DFT results

Crystal & Symmetry & Case & Theory & Remark & Result & observed \\
\hline
rutile ruthenia & - & - & PBEsol & - & E$_{form}$ -1.16 eV/atom & formation enthalpy = -305.1 kJ/mol (298 K, Kubaschewski thermochemical tables) \\
BaO$_{9}$Sr$_{2}$Ti$_{3}$ & P4/mmm, #123 & neutral titanium vacancy (site 1 of 2), 30-atom supercell, referenced to the pure elements & SevenNet-l3i5 (machine-learned potential) & doubtful: the cell's symmetry or starting geometry may have kept it from a lower structure & energy of formation 14.53 eV & - \\
AsBrZr & P3m1, #156 & two-dimensional crystal, 5L & PBE+D3(BJ) & - & cleaving energy 0.49 J/m^2 & - \\
SiO2 & P1 & neutral Si vacancy (site 3 of 4), 24-atom cell & revPBE & - & calculated width of the largest electronic gap close to E$_{F}$ 3.178 eV; calculated HOMO-LUMO energy gap ΔE$_{HL}$ 0.411 eV & undoped SiO2 (phase not stated): band gap = 9.0 eV (300 K) \\
yttrium hexaboride (111) surface & Pm$\bar{3}$m, #221 & 7.0 Å thick & LDA & doubtful & electronic density of states near the Fermi level (within about 0.2 eV) 0.098 states/eV per atom & - \\
Sc2VN3 & P-3m1 & Ti substituting for V, 1 in 4 & optB88-vdW & doubtful: it includes the strain energy of another functional's geometry & substitutional energy -1.50 eV & - \\
MgO$_{4}$Zn$_{3}$ (11$\bar{2}$0) surface & R3m, #160 & 4.8 Å thick & HSEsol & - & calculated minimum vertical band gap 3.390 eV & MgO4Zn3 (alloy, P63mc): band gap = 3.83 eV (film, optical absorption) \\
AsSb3Se3Te3 & Cm & neutral Te-on-Se antisite (next to 3 As and 3 Sb), 30-atom cell & PBE+D3(BJ) & - & average outward relaxation of the first-neighbor shell around the defect 0.076 Å; maximum atomic displacement in the host lattice 0.092 Å & - \\
S$_{2}$Se$_{2}$SnTi & P2/m, #10 & two-dimensional crystal, 2L & LDA & - & electronic density of states near the Fermi level (within about 0.2 eV) 0.259 states/eV per atom & - \\
PbSSeSn & P3m1, #156 & - & rev-vdW-DF2 & doubtful: the average over energy may be far from the value at the Fermi level itself, and can even change the other way & electronic density of states near the Fermi level (within about 0.4 eV) 0.071 states/eV per atom & - \\
GeSi$_{7}$ & Pm, #6 & - & PW91 & doubtful: it includes the strain energy of another functional's geometry & E$_{form}$ 0.01 eV/atom & - \\
1T-nickel ditelluride & - & - & MS2 & - & electronic density of states near the Fermi level (within about 0.2 eV) 0.506 states/eV per atom; mean carrier speed at the Fermi energy 5.854 10⁵ m/s & - \\
Al$_{2}$LiNaO$_{4}$ (010) surface & C2/m, #12 & 4.3 Å thick & SevenNet-l3i5 (machine-learned potential) & - & E$_{surf}$ 1.72 J/m^2 & - \\
lead monoselenide & Cmcm, #63 & two-dimensional crystal, 2L & PBE0@PBE & - & ionization potential (IP) 5.15 eV & - \\
Ag$_{3}$Hg & Pm$\bar{3}$m, #221 & - & LDA & - & unit-cell parameter a 4.071 Å; mass per unit volume 12.90 g/cm3; average nearest-neighbour interatomic distance 2.879 Å; minimum interatomic distance 2.879 Å & Ag3Hg (luanheite, hexagonal): density = 12.5 g/cm³ \\
AlB2N3 & P3m1 & - & PBEsol & - & calculated band gap 2.85 eV & - \\
FH$_{7}$Mg$_{4}$ & Amm2, #38 & silver on the magnesium site (site 1 of 3), 1/8 substitution & AM05 & - & total spin magnetic moment of the cell 1 μB; largest on-site spin moment 0.257 μB & - \\
CuPt-ordered AsGa$_{2}$Sb (11$\bar{2}$0) surface & R3m, #160 & 6.3 Å thick & PET-MAD-S 1.6 (machine-learned potential) & - & E$_{surf}$ 0.60 J/m^2 & - \\
Al$_{2}$AsGaSb$_{2}$ & P1, #1 & neutral gallium self-interstitial, 24-atom supercell, referenced to the pure elements & PBE & doubtful & energy of formation 1.44 eV & - \\
Bi2Sb2Se3S3 & - & sheet & LDA & - & ionization potential (IP) 6.02 eV & - \\
face-centered cubic copper (110) surface & - & 3.9 Å thick & PBEsol & - & electronic density of states near the Fermi level (within about 0.2 eV) 0.338 states/eV per atom & - \\
Cl$_{3}$Cu$_{4}$I & P$\bar{4}$3m, #215 & - & PBEsol & - & mass per unit volume 4.971 g/cm3; average nearest-neighbour interatomic distance 2.340 Å; unit-cell parameter a 5.461 Å; avg. distance from I to its 4 NNs 2.543 Å; avg. distance from Cl to its 4 NNs 2.311 Å & - \\
MoS$_{6}$Se$_{2}$W$_{3}$ & P3m1, #156 & neutral molybdenum antisite on the tungsten site (site 1 of 3), 36-atom host supercell & GFN1-xTB (tight binding) & - & calculated width of the largest electronic gap close to E$_{F}$ 0.787 eV; calculated HOMO-LUMO energy gap ΔE$_{HL}$ 0.787 eV & - \\
Au$_{4}$GeKSn & Ima2, #46 & - & PBE & - & electronic density of states near the Fermi level (within about 0.4 eV) 0.330 states/eV per atom & - \\